DFT results

At the GGA-PBEsol level, VRh3 (P63/mmc) shows a theoretical Eg of 0.0 eV. According to r²SCAN+SOC, InN (P-6m2, hexagonal) has a theoretical Eg of 0.0 eV. As measured, InN (P63mc) has a band gap of 0.7 eV (photoluminescence). At the HSE level, CaIr2SiGe (I4mm, tetragonal) (-1% biaxial strain in the (100) plane) shows a theoretical Eg of 0.0 eV. At the HSEsol level, TaPd2P2 (P-3m1, trigonal) shows a theoretical Eg of 0.0 eV.